Simulation summary

Li2BaSbP in I4mm was studied in PET-MAD-S 1.6 (machine-learned potential), where its Voigt–Reuss–Hill shear modulus equals 33.96 GPa, its E_VRH equals 78.73 GPa, its single-crystal elastic constant C11 equals 89.28 GPa, its single-crystal elastic constant C12 equals 17.96 GPa, its single-crystal elastic constant C13 equals 18.16 GPa and its single-crystal elastic constant C33 equals 63.40 GPa. Within MACE-MPA-0 (machine-learned potential), BaCa2O3 in Immm is found to have a Voigt–Reuss–Hill shear modulus of 50.46 GPa, an E_VRH of 126.6 GPa, a Poisson's ratio (Voigt–Reuss–Hill average) of 0.254, a longitudinal sound velocity v_l (polycrystalline) of 5.917 km s⁻¹, an isotropic aggregate V_S of 3.398 km s⁻¹ and a Debye temperature derived from elastic moduli of 438.6 K. Within PET-OMat-S (machine-learned potential), K3YI6 in R-3 is found to have a Voigt–Reuss–Hill shear modulus of 6.26 GPa, an E_VRH of 15.25 GPa, a single-crystal elastic constant C11 of 14.86 GPa, a single-crystal elastic constant C12 of 5.87 GPa, a single-crystal elastic constant C13 of 5.20 GPa and a single-crystal elastic constant C33 of 19.52 GPa. Al3PAs2 in I4/mmm was studied in MACE-MPA-0 (machine-learned potential), where its Voigt–Reuss–Hill shear modulus equals 42.49 GPa, its E_VRH equals 109.7 GPa, its single-crystal elastic constant C11 equals 149.2 GPa, its single-crystal elastic constant C12 equals 76.40 GPa, its single-crystal elastic constant C13 equals 50.17 GPa and its single-crystal elastic constant C33 equals 139.6 GPa. MgAg2Se4 in I41/a was studied in PET-OMAD-S (machine-learned potential), where its Voigt–Reuss–Hill shear modulus equals 14.86 GPa, its E_VRH equals 40.63 GPa, its single-crystal elastic constant C11 equals 64.64 GPa, its single-crystal elastic constant C12 equals 29.98 GPa, its single-crystal elastic constant C13 equals 50.30 GPa and its single-crystal elastic constant C33 equals 104.0 GPa. Within DFT (PBEsol), Tl2MnSnS4 in I-42m is found to have a Voigt–Reuss–Hill shear modulus of 14.09 GPa, an E_VRH of 36.99 GPa, a maximum phonon frequency at Γ (simulation cell) of 347.1 cm-1, a Poisson's ratio (Voigt–Reuss–Hill average) of 0.312, a longitudinal sound velocity v_l (polycrystalline) of 2.891 km s⁻¹ and an isotropic aggregate V_S of 1.511 km s⁻¹. Bi3SbSi2O10 in P1 was studied in DFT (r2SCAN) (remark: doubtful: the cell is unstable against strain in DFT), where its Voigt–Reuss–Hill shear modulus equals 49.45 GPa, its E_VRH equals 118.5 GPa, its Poisson's ratio (Voigt–Reuss–Hill average) equals 0.198, its longitudinal sound velocity v_l (polycrystalline) equals 4.282 km s⁻¹, its isotropic aggregate V_S equals 2.627 km s⁻¹ and its Debye temperature derived from elastic moduli equals 358.4 K. Within PET-MAD-S 1.6 (machine-learned potential), SrZn2AgGa in I4mm is found to have a Voigt–Reuss–Hill shear modulus of 21.54 GPa, an E_VRH of 57.41 GPa, a single-crystal elastic constant C11 of 101.9 GPa, a single-crystal elastic constant C12 of 21.45 GPa, a single-crystal elastic constant C13 of 47.52 GPa and a single-crystal elastic constant C33 of 77.06 GPa. As measured, ScPdSi (Pnma) has a Debye temperature of 354 K (orthorhombic TiNiSi type, calorimetric, heat capacity). Within PET-OMAD-S (machine-learned potential), ScPdSi in Pnma is found to have a Voigt–Reuss–Hill shear modulus of 64.42 GPa, an E_VRH of 165.9 GPa, a Poisson's ratio (Voigt–Reuss–Hill average) of 0.288, a longitudinal sound velocity v_l (polycrystalline) of 5.913 km s⁻¹, an isotropic aggregate V_S of 3.228 km s⁻¹ and a Debye temperature derived from elastic moduli of 424.8 K. Within DFT (PBEsol), Sc2TiGeO7 in Cm is found to have a Voigt–Reuss–Hill shear modulus of 48.96 GPa, an E_VRH of 132.0 GPa, a maximum phonon frequency at Γ (simulation cell) of 934.2 cm-1, a Poisson's ratio (Voigt–Reuss–Hill average) of 0.348, a longitudinal sound velocity v_l (polycrystalline) of 7.404 km s⁻¹ and an isotropic aggregate V_S of 3.575 km s⁻¹. Within PET-OMat-S (machine-learned potential), InAl3PSb3 in Pmm2 is found to have a Voigt–Reuss–Hill shear modulus of 26.58 GPa, an E_VRH of 67.97 GPa, a Poisson's ratio (Voigt–Reuss–Hill average) of 0.279, an empirical Vickers hardness estimate of 4.014 GPa, a longitudinal sound velocity v_l (polycrystalline) of 4.515 km s⁻¹ and an isotropic aggregate V_S of 2.502 km s⁻¹. Within DFT (PBEsol), Rb2LiBi in Cmcm is found to have a Voigt–Reuss–Hill shear modulus of 6.59 GPa, an E_VRH of 16.86 GPa, a Poisson's ratio (Voigt–Reuss–Hill average) of 0.279, a longitudinal sound velocity v_l (polycrystalline) of 2.317 km s⁻¹ and an isotropic aggregate V_S of 1.283 km s⁻¹. SrRuRhP2 in I-4m2 was studied in SevenNet-l3i5 (machine-learned potential), where its Voigt–Reuss–Hill shear modulus equals 26.42 GPa, its E_VRH equals 71.74 GPa, its single-crystal elastic constant C11 equals 179.0 GPa, its single-crystal elastic constant C12 equals 97.13 GPa, its single-crystal elastic constant C13 equals 52.31 GPa and its single-crystal elastic constant C33 equals 81.44 GPa. Within PET-MAD-S 1.6 (machine-learned potential), AgCd2AlS4 in I-42m is found to have a Voigt–Reuss–Hill shear modulus of 18.50 GPa, an E_VRH of 50.51 GPa, a single-crystal elastic constant C11 of 79.98 GPa, a single-crystal elastic constant C12 of 54.95 GPa, a single-crystal elastic constant C13 of 55.42 GPa and a single-crystal elastic constant C33 of 71.74 GPa. Ga3Al5As4Bi4 in R3m was studied in PET-OMAD-S (machine-learned potential), where its Voigt–Reuss–Hill shear modulus equals 24.02 GPa, its E_VRH equals 62.13 GPa, its single-crystal elastic constant C11 equals 83.05 GPa, its single-crystal elastic constant C12 equals 32.74 GPa, its single-crystal elastic constant C13 equals 31.12 GPa and its single-crystal elastic constant C33 equals 95.63 GPa. In3PAsSb in Cm was studied in DFT (PBEsol), where its Voigt–Reuss–Hill shear modulus equals 25.78 GPa, its E_VRH equals 66.65 GPa, its Poisson's ratio (Voigt–Reuss–Hill average) equals 0.293, its empirical Vickers hardness estimate equals 3.892 GPa, its longitudinal sound velocity v_l (polycrystalline) equals 4.028 km s⁻¹ and its isotropic aggregate V_S equals 2.180 km s⁻¹.